Calculations on orthorhombic Al₃As₂GaSb₂ in Cmm2 (+3.6% biaxial strain in the (001) plane, other dimensions held) with HSE06@PBE yield a calculated bandgap of 0.87 eV.
Calculations on tetragonal Bi₆NaY in P4/mmm (+1.5% uniaxial strain along [001]) with PET-OMAD-S (machine-learned potential) yield an average volume per atom of 29.2 Å3/atom.
Calculations on monoclinic Al₄As₂PSb in Pm (-3% biaxial strain in the (001) plane) with GFN1-xTB (tight binding) yield a minimum optical phonon frequency ω_min at the Γ point (imaginary modes negative) of -52.13 cm-1.
With DFT-PBEsol, we obtain for trigonal AsGa₃N₄ in P3m1 an enthalpy of formation of -0.13 eV per atom.
Calculations on orthorhombic Se₂Si with DFT (LDA) (remark: doubtful: it relaxed to a cell whose proportions differ from the given one's by over 8%) yield a hole effective mass (harmonic mean over directions) of 0.991 m_0.
With PBE+D3(BJ), we obtain for orthorhombic MoS₈TiW₂ in Pmm2 a volumetric mass density of 6.072 g/cm³, an average nearest-neighbour interatomic distance of 2.401 angstrom, a lattice parameter a of 3.174 angstrom, a lattice parameter b of 11.94 angstrom, a unit cell dimension c of 5.539 angstrom and an average nearest-neighbor distance at the 6-coordinate Ti site of 2.412 angstrom.
Calculations on trigonal MgO₂Zn in P3m1 (+2.4% biaxial strain in the (0001) plane) with PET-OMat-S+D3(BJ) (machine-learned potential) yield a strain energy per atom of 7.110 meV atom⁻¹ and a mean in-plane normal stress in the tension-positive convention of 3.739 GPa.
With optB88-vdW, we obtain for WMoS4 in P-6m2 (+2% biaxial strain in the (0001) plane) a calculated bandgap of 0.57 eV. As measured, unstrained WMoS4 (alloy, P63/mmc) has a band gap of 1.4 eV (photoluminescence at ambient conditions).
Calculations on NiAg2Al3 in P4/mmm (+1.5% biaxial strain in the (001) plane, other dimensions held) with RPBE yield a density of electronic states g(E) within roughly 0.2 eV on either side of the Fermi level of 0.297 states/eV per atom.
Calculations on SiGe in P3m1 (+1% biaxial strain in the (10-10) plane) with GFN1-xTB (tight binding) yield a strain energy per atom of 2.093 meV atom⁻¹ and a mean in-plane normal stress in the tension-positive convention of 1.439 GPa.
With DFT-PBEsol, we obtain for MoAg in Cmmm (-2.4% uniaxial strain along [100]) a lattice parameter a of 3.329 angstrom, a lattice parameter b of 4.068 angstrom, a unit cell dimension c of 4.653 angstrom, a volumetric mass density of 10.74 g/cm³, an average nearest-neighbour interatomic distance of 2.628 angstrom and a shortest center-to-vertex distance in the Ag coordination polyhedron of 2.628 angstrom.
Calculations on cubic FeLaO₃ with DFT-PBE yield a magnetic moment per atom of 0.61 μB per atom. Experimentally, FeLaO3 (orthorhombic perovskite, Pnma) has a saturation moment per atom of 0.0088 μB (single crystal, in a saturating field, weak ferromagnetic moment of canted antiferromagnet).
With DFT-PBEsol, we obtain for trigonal Al₂LuO₆Y in P3̄m1 (remark: without LO-TO splitting) a highest optical phonon frequency at Γ of 839 cm-1.
With HSE06@PBE, we obtain for YInGaN3 in Imm2 a calculated min. direct gap of 1.765 eV.
Calculations on rhombohedral HgS₂Zn in R3̄m with SevenNet-0 (machine-learned potential) yield an average volume per atom of 19.3 Å3/atom.
Calculations on tetragonal HfO₈Zr₃ in P4̄m2 with MACE-MPA-0 (machine-learned potential) yield an average volume per atom of 11.6 Å3/atom.
Calculations on monoclinic NbNiO₄ in P2/c (on the lattice of FeNbO4) with DFT-r2SCAN yield a magnetic moment per atom of 0.17 μB per atom.
Calculations on rhombohedral O₃ZnZr in R3c with rigid-ion Morse (force field) (remark: without LO-TO splitting) yield a highest optical phonon frequency at Γ of 866 cm-1.
Calculations on tetragonal NaO₃Ti in P4mm with DFT-PBE yield an average volume per atom of 13.6 Å3/atom.
With DFT-PBE, we obtain for SnGe in P63mc a lattice parameter a of 4.386 angstrom, a unit cell dimension c of 7.191 angstrom, a volumetric mass density of 5.305 g/cm³, an average nearest-neighbour interatomic distance of 2.686 angstrom and a minimum distance from Sn to any other atom of 2.686 angstrom.
With DFT-PBEsol, we obtain for luzonite-type As₄GaIn₃ in P4̄3m a polycrystalline shear modulus in the Voigt-Reuss-Hill approximation of 28.32 GPa, a Young's modulus E in the Hill approximation of 73.13 GPa, an elastic tensor component C11 of 83.61 GPa, an elastic tensor component C12 of 45.66 GPa, an elastic tensor component C44 of 37.05 GPa and a ν_H of 0.291.
With DFT-PBEsol, we obtain for cubic CMgNi₃ in Pm3̄m a density of electronic states g(E) within roughly 0.2 eV on either side of the Fermi level of 0.865 states/eV per atom.
Calculations on rhombohedral Al₅As₂PSb₂ in R3m with DFT (LDA) yield a minimum optical phonon frequency ω_min at the Γ point (imaginary modes negative) of 40.32 cm-1.
With DFT-r2SCAN, we obtain for tetragonal Co₂Fe₃Ni in P4/mmm (-3.6% biaxial strain in the (001) plane) a density of electronic states g(E) within roughly 0.2 eV on either side of the Fermi level of 0.716 states/eV per atom, a spin polarisation in the vicinity of the Fermi level of -61.53 % and a largest on-site spin moment of 3.022 μ_B.